Simulation summary

rev-vdW-DF2 run on CdBiO₂Cl (#11) finished: mean atomic volume = 19 Å3/atom [lab value: volume = 18.65 Å³/atom (293 K, diffraction)]
HSE06+D3 run on VAg₂I₃O₁₁ (#61) finished: computed lowest direct bandgap = 2.53 eV
r²SCAN+D3 run on KI (Fm-3m) finished: mean atomic volume = 43 Å3/atom [lab value: volume = 43.78 Å³/atom (diffraction)]
r²SCAN+rVV10 run on pyrite-type zinc disulfide finished: mean atomic volume = 17 Å3/atom